[rigid-ion Morse (force field)] barium nickel oxide (BaNiO2) (space group Cmcm, No. 63), (100) biaxial strain, ε = +1.6% (remark: doubtful: it relaxed to a cell whose proportions differ from the given one's by over 8%): V/N = 18 Å³ per atom; vs measured: unstrained BaNiO2 (Cmcm): volume = 15.66 Å³/atom (diffraction)
[r²SCAN+rVV10] hafnium tantalum molybdenum sulfide (HfTaMoS6) (space group R3, No. 146): V/N = 21 Å³ per atom
[r²SCAN] copper beryllium selenide (CuBeSe2) (space group I-42d, No. 122), uniaxial strain ∥ [110]: -0.5%: V/N = 19 Å³ per atom
[PBEsol] intermetallic V4Pd4AgAu3 (space group C2, No. 5), (001) biaxial strain, ε = +0.5% (remark: doubtful): V/N = 15 Å³ per atom
[EAM (force field)] intermetallic Ni5Al6 (space group Immm, No. 71), (001) biaxial strain, ε = -1%: V/N = 12 Å³ per atom
[SevenNet-l3i5 (machine-learned potential)] potassium tetratitanate (K2Ti4O9) (space group C2/m, No. 12), uniaxial strain ∥ [010]: +1.2%: V/N = 14 Å³ per atom
[PBEsol] MgHf3N (space group Pm-3m): V/N = 17 Å³ per atom
[rigid-ion Morse (force field)] GeSi2O6 (space group C222, No. 21), (001) biaxial strain, ε = +0.8%: V/N = 15 Å³ per atom
[HSE06] intermetallic PtIrCu2Al2 (space group Fmm2, No. 42): V/N = 15 Å³ per atom
[PBEsol] zirconium iridium cobalt silicide (Zr2IrCo3Si4) (space group P-4m2, No. 115): V/N = 14 Å³ per atom
[rVV10] intermetallic TaMnPt6 (space group P4/mmm, No. 123): V/N = 16 Å³ per atom
[rVV10] C6H3Cl3 (space group C2/c): V/N = 14 Å³ per atom